AlGa<sub>2</sub>ScO<sub>6</sub> in R3, no. 146 by WC -> calculated largest spacing between adjacent energy levels near the Fermi level 4.086 eV, calculated ε(lowest unoccupied) − ε(highest occupied) 4.086 eV
CrSBr in Pmmn, no. 59, isolated sheet, 2-layer-thick film by r2SCAN -> calculated E<sub>gap</sub> 0.91 eV; vs experiment: CrSBr (Pmmn): optical gap 1.32 eV (film, 7 layers, 4 K, micro-photoluminescence)
In4Se3S, sheet by PBEsol (remark: doubtful) -> electron affinity (EA) 4.32 eV
cubic SrTiO3 in Pm-3m, Hf substituting for Ti, 1 in 7 by PBEsol (remark: doubtful) -> substitutional energy -0.79 eV
Mo in Im-3m, (001) surface, 7.8 Å film by PBEsol -> density of states N(E) averaged over approximately E<sub>F</sub> ± 0.2 eV 1.382 states/eV per atom
ScGaAlN3 in P3m1, Si substituting for Ga (site 2 of 2), 1 in 6 by B3LYP -> calculated largest spacing between adjacent energy levels near the Fermi level 3.516 eV, calculated ε(lowest unoccupied) − ε(highest occupied) 0.000 eV
Mn<sub>2</sub>CaGe<sub>2</sub>(100) surface in I4/mmm, no. 139, 7.9 Å thick film by r2SCAN -> total magnetic moment per atom 1.30 μB per atom
Sn<sub>2</sub>GeSeTe<sub>2</sub> in P3m1, no. 156, S<sub>Te</sub> center (6-fold site), on 1 of 8 sublattice sites by r2SCAN -> a 4.259 Å, cell parameter along the c axis 11.20 Å, mean distance between the dopant and its 6 nearest neighbours 3.110 Å, relative change in mean atomic volume -1.491 %
ordered Si<sub>2</sub>Sn<sub>0.5</sub>Ge<sub>0.5</sub>C in Pm, no. 6 by GFN1-xTB (tight binding) (remark: doubtful: the gap is so narrow that the bands may be inverted) -> average electron effective mass 0.27 m_e
wurtzite GaSb(11-20) surface, 6.4 Å thick film by PBE+D3 -> electron affinity (EA) 4.37 eV; vs experiment: GaSb (F-43m): electron affinity 4.03 eV
AlGaInSb<sub>3</sub>(100) surface in Imm2, no. 44, 8.9 Å thick film by PBEsol -> E<sub>surf</sub> 0.53 J/m^2
Mn2CuAl in Pmmm, (110) surface, 8.6 Å film by WC (remark: doubtful: it includes the strain energy of another functional's geometry) -> E<sub>surf</sub> 1.85 J/m^2
BaSrHf2O6 in P4/mmm by r2SCAN -> average volume per atom 14.3 A^3/atom
AlB5N6 in P-62m by rev-vdW-DF2 -> average volume per atom 9.5 A^3/atom
ordered PtTe<sub>0.25</sub>S<sub>0.75</sub>Se in P3, no. 143 by HSE06 (remark: doubtful: the k-mesh, or the interpolation on it, may be too coarse) -> calculated ε(lowest unoccupied) − ε(highest occupied) 0.165 eV
Ga<sub>7</sub>As<sub>2</sub>P<sub>2</sub>Sb<sub>3</sub> in P1, no. 1 by r2SCAN+SOC -> average volume per atom 24.3 A^3/atom
ordered Cd<sub>0.5</sub>Hg<sub>0.5</sub>Te(11-20) surface in P3m1, no. 156, 4.6 Å thick film by LAK -> calculated E<sub>g</sub>^dir 2.106 eV
ordered Ga<sub>0.25</sub>Al<sub>0.75</sub>N(010) surface in Cm, no. 8, 6.3 Å thick film by PBEsol -> calculated E<sub>g</sub>^dir 2.542 eV; vs experiment: Ga0.25Al0.75N (alloy, wurtzite, P63mc): band gap 5.25 eV (film, 300 K, deep-UV photoluminescence)
wurtzite LiCl(11-20) surface, 13.7 Å thick film by HSE06@PBE -> calculated E<sub>g</sub>^dir 7.114 eV; vs experiment: bulk LiCl (NaCl structure, Fm-3m): band gap 9.4 eV
AlBN2 in P3m1, Mg substituting for Al (site 1 of 2), under -2% of biaxial strain in the (0001) plane (on the ordered crystal's own axes), 1 in 8 by PBEsol -> substitutional energy 3.41 eV
P, Si<sub>P</sub> center in a sheet, on 1 of 32 sublattice sites by PBEsol (remark: doubtful) -> calculated largest spacing between adjacent energy levels near the Fermi level 0.651 eV
GeC7 in P-43m by PBEsol -> bulk modulus K 335 GPa
ordered W<sub>0.5</sub>Mo<sub>0.5</sub>OS in P-6m2, no. 187 by r2SCAN+SOC -> density of states N(E) averaged over approximately E<sub>F</sub> ± 0.4 eV 0.129 states/eV per atom
Sn<sub>4</sub>Cu<sub>3</sub>Au(010) surface in C2/m, no. 12, 10.5 Å thick film by r2SCAN -> workfunction 4.43 eV